Computed values

Compound & Symmetry & Case & Functional & Calculated band gap [eV] & expt. \\
\hline
CaPbHf$_2$O$_6$ & Pmm2 & - & HSE06@PBE & 4.71 & - \\
ordered SrZr$_{0.5}$Hf$_{0.5}$O$_3$ & P4/mmm & at the lattice parameters of Ba$_2$ZrHfO$_6$ & r²SCAN & 3.92 & - \\
SnMgTe$_2$ & P-6m2 & at 2 gigapascals & LDA & 0.00 & - \\
CO2 & R32 & - & PBEsol & 5.60 & - \\
InGa3P2As2 & Pmm2 & +1% biaxial strain in the (001) plane, other dimensions held & PBE0@PBE & 1.97 & - \\
InSbTe$_2$Se & - & two-dimensional structure & r²SCAN+D3(BJ)-ATM & 0.45 & - \\
β-NaFeO2-type zinc germanium nitride & - & - & HSE06@PBE & 3.26 & band gap 3.4 eV (beta-NaFeO2-type orthorhombic, powder, UV-vis diffuse reflectance) \\
RbScF$_4$ & P4/mbm & - & PBE & 6.05 & - \\